tetragonal PbTiO3 by GW (G0W0 from LDA) => calculated Eg 3.24 eV
K4ZnAs2 [No. 166], at a pressure of 0.5 GPa by HSE06@PBE => calculated Eg 1.41 eV
HfNbC2 [No. 166], lattice parameters set to HfZrC2 values by PBE => calculated Eg 0.00 eV
ScAl2N3 [P3m1], +2% uniaxial strain along [0001] by PBE0 => calculated Eg 4.86 eV
rosiaite-type SrSb2O6 by MS2 => calculated Eg 3.43 eV [expt.: band gap 5.0 eV (powder, optical)]
B2 CoGa, lattice parameters set to CoAl values by AM05 => calculated Eg 0.00 eV
hexagonal La2O3 [P-3m1] by HSE06@PBE => calculated Eg 5.72 eV [expt.: band gap 6.0 eV]
halite (NaCl) by PBEsol => calculated Eg 5.02 eV [expt.: band gap 9.1 eV]
wurtzite AlN by PBE0 => calculated Eg 6.42 eV [expt.: band gap 6.02 eV (298 K, direct)]
epsilon-Ti2N [P42/mnm], +3.6% biaxial strain in the (001) plane by AM05 => calculated Eg 0.00 eV
ZrMoC2 [No. 187] by LDA => calculated Eg 0.00 eV
AlBAs2 [No. 115], at a pressure of 6 GPa by GW (G0W0 from PBE) => calculated Eg 1.07 eV
SiSn [No. 187], under biaxial strain of -0.8% in the (0001) plane by PBE0 => calculated Eg 1.40 eV
NaYSe2 [No. 166] by GW (G0W0 from PBE) => calculated Eg 3.05 eV
half-Heusler HfNiSn [F-43m] by PW91 => calculated Eg 0.38 eV [expt.: band gap 0.22 eV (half-Heusler, approximate, undoped)]
YAlN2 [P3m1], +1% biaxial strain in the (0001) plane by HSE06@PBE => calculated Eg 2.91 eV